First-principles data

cubic GaV4Se8 by PBE -> lattice constant a 10.240 Å; vs observed: a = 10.141 Å (cubic lacunar spinel, powder, 300 K, x-ray diffraction)
cubic barium zirconate by MS2 (remark: without LO-TO splitting) -> top optical phonon 495 cm-1; vs observed: highest zone-centre phonon 520 cm⁻¹ (cubic perovskite, ceramic, IR spectroscopy)